Simulation summary

CdCr2S4 thiospinel / r2SCAN+D3 (remark: D3 may have made this false) / volume per atom 19.1 Å³ per atom; vs experimental value: volume 19.05 Å³/atom (diffraction)
LiBH4 (#62) / hybrid DFT (HSE06) / volume per atom 8.7 Å³ per atom
CuAlTe2 (I-42d) / PBE0 / volume per atom 27.6 Å³ per atom
3R-CuAlO2 / revPBE / volume per atom 10.5 Å³ per atom; vs experimental value: volume 10.04 Å³/atom (diffraction)